First-principles data

BaZrO3 (R-3, rhombohedral) was studied in MACE-MPA-0 (machine-learned potential), where its volume equals 17.0 Å³/atom. Measurements on BaZrO3 (Pm-3m) find a volume of 14.73 Å³/atom (diffraction).
Within r2SCAN+SOC, In6Al2P5As3 (Cm, monoclinic) is found to have a volume of 25.2 Å³/atom.